## Ge₉Sn in Imm2
SCAN results
volume: 24.1 Å3/atom

## Fe₂Ni₈PdPt in Pm, -3% uniaxial strain along [001]
EAM (force field) results
volume: 11.5 Å3/atom

## Cd₃O₈Pb₅ in Imm2
vdW-DF-C09 results
remark: doubtful: it relaxed to a cell whose proportions differ from the given one's by over 8%
volume: 18.1 Å3/atom

## HfN₃V₂ in P3̄m1
PBEsol results
volume: 9.4 Å3/atom

## zinc-blende CdSe in F-43m, +0.5% uniaxial strain along [110]
LDA results
volume: 27.3 Å3/atom
expt.: unstrained CdSe (P63mc): volume = 28.05 Å³/atom (diffraction)

## CaMnO₄Sn in Imma
MACE-MPA-0 (machine-learned potential) results
volume: 14.3 Å3/atom

## AlO₄Ta in P1
r2SCAN results
volume: 12.5 Å3/atom
expt.: AlO4Ta (C2/m): volume = 11.73 Å³/atom (diffraction)

## AlGa₃Sb₄ in R3m, -2% uniaxial strain along [0001]
PET-OMat-S (machine-learned potential) results
volume: 29.7 Å3/atom

## Ag2Se in Cmcm, started as Cmcm
PBE results
remark: doubtful: it relaxed to a cell whose proportions differ from the given one's by over 8%
volume: 24.8 Å3/atom
expt.: Ag2Se (P212121): volume = 19.80 Å³/atom (diffraction)

## NaNbO₃ in Amm2
LDA results
volume: 12.1 Å3/atom
expt.: NaNbO3 (Pbcm): volume = 11.92 Å³/atom (diffraction)

## VN in P63mc, +0.5% biaxial strain in the (0001) plane
SCAN results
volume: 10.6 Å3/atom
expt.: unstrained VN (Fm-3m): volume = 8.82 Å³/atom (293 K, diffraction)

## Nb7Ni6 in R-3m, +2% biaxial strain in the (0001) plane
CHGNet 0.3.0 (machine-learned potential) results
volume: 14.9 Å3/atom

## NbO₄Y in P2/c
MACE-MPA-0 (machine-learned potential) results
volume: 12.7 Å3/atom
expt.: NbO4Y (C2/c): volume = 12.22 Å³/atom (diffraction)

## MgO₂Zn in P3m1, P3m1 order with 25% unlike pairs
PET-OMAD-S (machine-learned potential) results
volume: 11.9 Å3/atom

## Nb2S3Te in P3m1
PBE+D3(BJ) results
volume: 20.2 Å3/atom

## rock-salt ZnTe in Fm-3m
MS2 results
volume: 22.3 Å3/atom
expt.: ZnTe (F-43m): volume = 28.22 Å³/atom (diffraction)

## h-BN, at 3 GPa
GFN1-xTB (tight binding) results
volume: 8.1 Å3/atom
expt.: BN (P63/mmc) at ambient pressure: volume = 9.04 Å³/atom (diffraction)

## Cu₃Pt in Pmmm
EAM (force field) results
remark: doubtful: it relaxed to a cell whose proportions differ from the given one's by over 8%
volume: 11.9 Å3/atom

## TaPtSi2 in Pmn21
PBEsol results
volume: 15.6 Å3/atom

## α′-Ag₃In in Pm3̄m
PBEsol results
volume: 17.7 Å3/atom
expt.: volume = 17.79 Å³/atom (diffraction)

## IrRu₅ in P6̄m2
PBEsol results
volume: 13.4 Å3/atom

## Al₅NP₄ in Imm2, -1.6% uniaxial strain along [010]
GFN1-xTB (tight binding) results
volume: 19.4 Å3/atom

## HfO₄Zr in P2/c
PET-MAD-S 1.6 (machine-learned potential) results
volume: 14.2 Å3/atom

## NaCl-type AsGa
PBE results
volume: 19.6 Å3/atom
expt.: AsGa (F-43m): volume = 22.59 Å³/atom (diffraction)

## CCrN₂Ti₂ in P3̄m1
PBEsol results
volume: 9.2 Å3/atom

## NbNiSi in Pnma
PBE results
volume: 13.7 Å3/atom

## CdTe₂Zn in P3m1, at 1.5 GPa
Stillinger-Weber (force field) results
volume: 30.1 Å3/atom

## STe₅Zn₆ in Cm, -1% biaxial strain in the (010) plane
PET-MAD-S 1.6+D3(BJ) (machine-learned potential) results
volume: 26.1 Å3/atom

## hcp La, -1.6% biaxial strain in the (0001) plane
PET-OMat-S (machine-learned potential) results
volume: 36.8 Å3/atom
expt.: unstrained La (Fm-3m): volume = 37.30 Å³/atom (diffraction)

## CoInCu in P3m1
MACE-MPA-0 (machine-learned potential) results
volume: 15.3 Å3/atom

## Al₇InN₄P₄ in Cm, +2% biaxial strain in the (010) plane
PBE results
volume: 16.1 Å3/atom

## Mo₂S₃Se in P2₁/m, +1.5% uniaxial strain along [010]
PBE+D3(BJ) results
volume: 18.1 Å3/atom